DFT results

CoBa$_2$Si$_3$ (Fddd, No. 70) by DFT-PBE => volume 24.9 A^3/atom
ZnMgO$_2$ (P$\bar{4}$m2, No. 115), +2% (001) biaxial strain, out-of-plane dimension fixed by HSE06@PBE => calculated VBM–CBM gap 3.44 eV [measured: Mg0.5Zn0.5O (alloy): band gap = 4.5 eV (film)]
ZrGeSiO$_6$ (P2, No. 3) by DFT (r2SCAN) => calculated VBM–CBM gap 5.16 eV
AsSbSeTe$_2$, sheet by HSE03 => E$_{vac}$ − E$_{CBM}$ 4.25 eV
Pb2SSe (R-3m) by LAK => calculated smallest direct gap 0.826 eV [measured: PbS0.5Se0.5 (alloy, Fm-3m): band gap = 0.33 eV (300 K)]
Sn$_2$NaAs$_2$ (R$\bar{3}$m, No. 166), at 2 gigapascals by DFT-PBE => electronic DOS in a window of about ±0.2 eV centered on the Fermi energy 0.331 states/eV per atom
InSb-I, (111) biaxial strain, ε = +2% by DFT (LDA) => calculated VBM–CBM gap 0.00 eV [measured: unstrained InSb (sphalerite, F-43m): band gap = 0.18 eV (at Γ)]
α-MnTe, ε_[0001] = -3%, uniaxial by DFT (r2SCAN) => net spin moment 0.00 μ_B/atom
SnHfS$_2$Se$_2$, sheet by DFT-PBE => electronic DOS in a window of about ±0.2 eV centered on the Fermi energy 0.123 states/eV per atom
WVS2Te2 (P3m1, no. 156) by HSE03 => calculated VBM–CBM gap 0.00 eV
NbInS$_4$ (P$\bar{6}$m2, No. 187) by optB88-vdW => electronic DOS in a window of about ±0.2 eV centered on the Fermi energy 0.983 states/eV per atom
La2FeNiGa4 (Amm2) by PET-OMat-S (machine-learned potential) => lowest zone-center optical phonon frequency (negative if imaginary) 59.92 1/cm
MnCoLuO$_4$ (R3m, No. 160) by DFT (r2SCAN) (remark: doubtful) => electronic DOS in a window of about ±0.2 eV centered on the Fermi energy 0.043 states/eV per atom, spin polarization near the Fermi level 99.98 %
ScLiSe$_2$ (Imma, No. 74) by DFT-PBEsol => hole effective mass m$_h$* harmonically averaged over directions 0.352 mₑ
Ru$_2$NbTi (P4/mmm, No. 123), ε_[110] = -2.25%, uniaxial by PET-OMat-S (machine-learned potential) => volume 15.2 A^3/atom
NbTaS$_5$ (Amm2, No. 38) by PET-OMat-S (machine-learned potential) => heat of formation -0.60 eV atom⁻¹
ScCu3In2O6 (C2/m), +1.2% biaxial strain in the (001) plane by DFT-PBEsol => volume 13.6 A^3/atom
BCT-ZnO by PET-OMAD-S (machine-learned potential) => volume 12.3 A^3/atom [measured: ZnO (P63mc): volume = 11.90 Å³/atom (293 K, diffraction)]
B2NP (Amm2), at 2 GPa by rVV10 => volume 12.1 A^3/atom
Ge2SbScTe5 (P3m1), +3.6% biaxial strain in the (0001) plane by DFT (LDA) => E(ε) − E(0) 19.43 meV atom⁻¹, average in-plane stress (tensile positive) 2.967 GPa
Ni$_9$LaMg$_2$ (R$\bar{3}$m, No. 166) by DFT-PBE => net spin moment 0.19 μ_B/atom
TaNb3N4 (P-6m2), +0.75% biaxial strain in the (0001) plane by DFT-PBE (remark: doubtful) => electronic DOS in a window of about ±0.2 eV centered on the Fermi energy 0.099 states/eV per atom
PbV5Ge6 (P3m1) by DFT-PBE (remark: doubtful: the cell's symmetry or starting geometry may have kept it from a lower structure) => net spin moment 0.32 μ_B/atom
chalcopyrite ZnGeAs$_2$ by PET-OMAD-S (machine-learned potential) => volume 22.4 A^3/atom [measured: volume = 22.40 Å³/atom (diffraction)]